Calculated properties

Compound & Space group & Case & Functional & Remark & Result & experimental value \\
\hline
AgP$_{2}$BiSe$_{6}$ & - & 2D slab & HSE06@PBE & doubtful & ionization potential 6.23 eV & - \\
K$_{2}$MgPbI$_{6}$ & Fm-3m & - & r²SCAN & - & cell volume per atom 44.5 Å3/atom & - \\
LuNb$_{2}$Al$_{4}$ & I4/mmm & +3% biaxial strain in the (001) plane & AM05 & - & average DOS within approximately ±0.2 eV of the Fermi level 0.559 states/eV per atom & - \\
La$_{2}$NP & P4/nmm & at 2 GPa & TM & - & average DOS within approximately ±0.2 eV of the Fermi level 0.158 states/eV per atom & - \\
C$_{6}$H$_{8}$F$_{4}$Hg$_{2}$N$_{2}$ & P-1 & - & r2SCAN+D4 & - & cell volume per atom 9.9 Å3/atom & - \\
anticotunnite Li$_{2}$O & - & +0.75% uniaxial strain along [001] & r2SCAN0 & - & calculated band gap 8.85 eV & unstrained Li2O (Fm-3m): band gap 8.0 eV \\
Cs2InBiBr6 & Fm-3m & +2% biaxial strain in the (001) plane & PBEsol & - & hole effective mass m$_{h}$* harmonically averaged over directions 0.061 m_0; energy relative to the unstrained structure 4.063 meV/atom; average in-plane stress (σ$_{xx}$ + σ$_{yy}$)/2 (tensile > 0) 0.807 GPa & - \\
HoSH & P-6m2 & - & PBEsol & - & cell volume per atom 14.2 Å3/atom & - \\
CsHgInCl$_{6}$ & P312 & - & TASK & - & electron band mass 1.81 m_0 & - \\
Ag3AlS4 & Fmm2 & - & HSE12s & - & average DOS within approximately ±0.4 eV of the Fermi level 0.520 states/eV per atom & - \\
UNi$_{2}$P$_{2}$ & I4/mmm & - & rev-vdW-DF2 & - & net spin moment 0.32 μB/atom & - \\
Ga$_{7}$AlTe$_{2}$Se$_{6}$ & P3m1 & - & r2SCAN+D3(BJ) & - & calculated direct band gap 1.221 eV & - \\